As measured, GaP (P63mc) has a = 3.842, c = 6.335 Å (nanostructure, synchrotron X-ray diffraction). As measured, GaP (cubic -43m, F-43m) has a density of 4130 kg/m³. With DFT (PBEsol), we obtain for wurtzite gallium(III) phosphide (P63mc) a ρ_calc of 4.163 g/cm3, an average distance from each atom to its closest neighbor of 2.351 angstrom, a cell length a of 3.832 angstrom, a c of 6.317 angstrom and an average distance from the P site to its 4 nearest neighbors of 2.354 angstrom. Calculations on YPd2In (Fm-3m) with DFT (PBEsol) yield a ρ_calc of 9.234 g/cm3, an average distance from each atom to its closest neighbor of 2.898 angstrom, a cell length a of 6.692 angstrom and an average distance from the Y site to its 8 nearest neighbors of 2.898 angstrom. With DFT (PBEsol), we obtain for InAlSb2 (P3m1) a ρ_calc of 5.023 g/cm3, an average distance from each atom to its closest neighbor of 2.710 angstrom, a cell length a of 4.470 angstrom, a c of 7.363 angstrom and an average distance from the Sb site to its 4 nearest neighbors of 2.746 angstrom. Calculations on CoAl5 (P2/m) with DFT (PBEsol) yield a ρ_calc of 3.742 g/cm3, an average distance from each atom to its closest neighbor of 2.593 angstrom, a cell length a of 4.699 angstrom, a lattice constant b of 2.815 angstrom, a c of 6.504 angstrom and a lattice angle β of the conventional cell of 90.96 °. Calculations on InAuPdCu (P3m1) with DFT (PBEsol) yield a ρ_calc of 10.81 g/cm3, an average distance from each atom to its closest neighbor of 2.612 angstrom, a cell length a of 3.945 angstrom, a c of 5.489 angstrom and an average distance from the Cu site to its 6 nearest neighbors of 2.628 angstrom. In experiments on Ta3Si (PTi3 type, P42/n), the density is 14.11 g/cm³. With DFT (PBEsol), we obtain for A15 Ta3Si (Pm-3n) a ρ_calc of 14.54 g/cm3, an average distance from each atom to its closest neighbor of 2.611 angstrom, a cell length a of 5.071 angstrom and an average distance from the Ta site to its 14 nearest neighbors of 2.947 angstrom. Experiment gives Cu3Sn (orthorhombic Cu3Ti type, Pmmn) a density of 8.9 g/cm³. With DFT (PBEsol), we obtain for Cu3Sn (P63/mmc) a ρ_calc of 9.284 g/cm3, an average distance from each atom to its closest neighbor of 2.601 angstrom, a cell length a of 5.492 angstrom, a c of 4.236 angstrom and an average distance from the Cu site to its 12 nearest neighbors of 2.686 angstrom. With DFT (PBEsol), we obtain for Ga2Ge (I4/mcm) a ρ_calc of 6.226 g/cm3, an average distance from each atom to its closest neighbor of 2.653 angstrom, a cell length a of 6.029 angstrom, a c of 6.226 angstrom and an average distance from the Ga site to its 15 nearest neighbors of 3.209 angstrom.